First-principles data

We ran r2SCAN on ordered In0.75Al0.25P in R-3m (at a pressure of 6 GPa) (remark: doubtful: the k-mesh, or the interpolation on it, may be too coarse) and found that its density of states within about 0.2 eV of the Fermi level is 0.400 states/eV per atom. When Nd2MnO4 in I4/mmm (using the Nd2CuO4 cell parameters) is calculated with HSE06, the largest spin moment on one atom is 2.885 μB. We ran AM05 on ordered Hf0.5Zr0.5Mo2O8 in C2 (at a pressure of 20 GPa) and found that its calculated smallest direct gap is 2.881 eV. When ytterbium oxychloride in R-3m (uniaxially strained by -3% along [11-20]) is calculated with LAK (remark: 4f levels left out), the hole mass (harmonic mean over directions) is 1.983 m_e. When alpha-tetrafluoromethane is calculated with HSE06+D3, the volume is 13.3 Å³ per atom. When it is measured, the volume is 13.32 Å³/atom (diffraction). When Sc3Ga2Al3P8 in Cmm2 (+1.6% biaxial strain in the (001) plane, other dimensions held) is calculated with PET-MAD-S 1.6 (machine-learned potential), the energy relative to the unstrained cell is 5.634 meV/atom and the mean in-plane stress, positive in tension is 2.428 GPa. When ordered Mg0.25Zn0.75Pt in I4/mmm (under biaxial strain of +2.4% in the (100) plane, other dimensions fixed) is calculated with PBEsol, the density of states within about 0.2 eV of the Fermi level is 0.241 states/eV per atom, the energy relative to the unstrained cell is 18.41 meV/atom and the mean in-plane stress, positive in tension is 8.263 GPa. We ran revTPSS on CuGa2PS2 in I-4m2 (uniaxially strained by +4.5% along [001]) and found that its mean electron effective mass is 0.14 electron masses. We ran r2SCAN+SOC on Pd4Co5 in I4/mmm (moments aligned ferromagnetically) and found that its net magnetic moment is 1.21 μB per atom. When Cr4Al11 in P-1 (uniaxially strained by +1.2% along [100]) is calculated with PBEsol, the lattice constant a is 5.098 Å, the lattice constant b is 5.098 Å, the lattice constant c is 8.853 Å, the density is 3.853 g/cm³, the mean distance to the nearest neighbour is 2.502 Å and the shortest distance from Al to its first shell of neighbours is 2.451 Å. When In4Ga2Se5S in P3m1 (+2.4% uniaxial strain along [1-100], other dimensions held) is calculated with B3PW91 (remark: doubtful: a control may not isolate what it is meant to, or may not be quite as described), the calculated band gap is 1.31 eV. We ran PBEsol+DMFT on BaLaMn2S5 in P4/mmm (+0.75% equibiaxial strain in (001)) and found that its largest lasting moment of a d shell in the paramagnet is 3.889 μB and its largest instantaneous moment of a d shell is 4.011 μB. When Ba2SrSb2 in P-3m1 is calculated with PET-OMat-S (machine-learned potential), the bulk modulus is 26 GPa. We ran CAM-B3LYP on ordered BiSn0.5Ge0.5SbTe4 in Pm and found that its calculated smallest direct gap is 2.777 eV. We ran r2SCAN0 on Bi2Ge3O9 in P63/m (-3.6% biaxial strain in the (11-20) plane) and found that its calculated band gap is 5.49 eV. When ordered CdAlSi0.5Ge0.5O4F in C2 is calculated with PBEsol, the formation energy is -2.40 eV per atom. We ran optB88-vdW on C5N4 in R3c and found that its calculated smallest direct gap is 5.157 eV. We ran MACE-MPA-0 (machine-learned potential) on BeHg3S4 in P-43m and found that its volume is 23.1 Å³ per atom. When ZrTeS2 in Pm is calculated with MS-B86bl, the density of states within about 0.2 eV of the Fermi level is 0.053 states/eV per atom. When Sr3TeS6 in C2/m is calculated with SevenNet-0 (machine-learned potential), the lowest optical phonon at the zone centre (negative if imaginary) is -42.23 cm⁻¹. We ran PBEsol on Sr3PbO4 in Pm-3m (using the Sr3CaO4 cell parameters) and found that its mean distance to the nearest neighbour is 2.529 Å and its mean distance from the Pb site to its 6 nearest neighbours is 2.529 Å. When TiCo3Pt5 in Imm2 is calculated with EAM (force field) (remark: without LO-TO splitting), the highest zone-center phonon frequency is 276 cm⁻¹. When PrNi5 in P6/mmm (+0.8% biaxial strain in the (0001) plane) is calculated with PBEsol+SOC (remark: doubtful), the net magnetic moment is 0.04 μB per atom. We ran HISS on MnCuCo4Sn2 in P4/mmm (+1.5% equibiaxial strain in (001)) (remark: doubtful: it relaxed to a cell whose proportions differ from the given one's by over 8%) and found that its calculated band gap is 0.00 eV.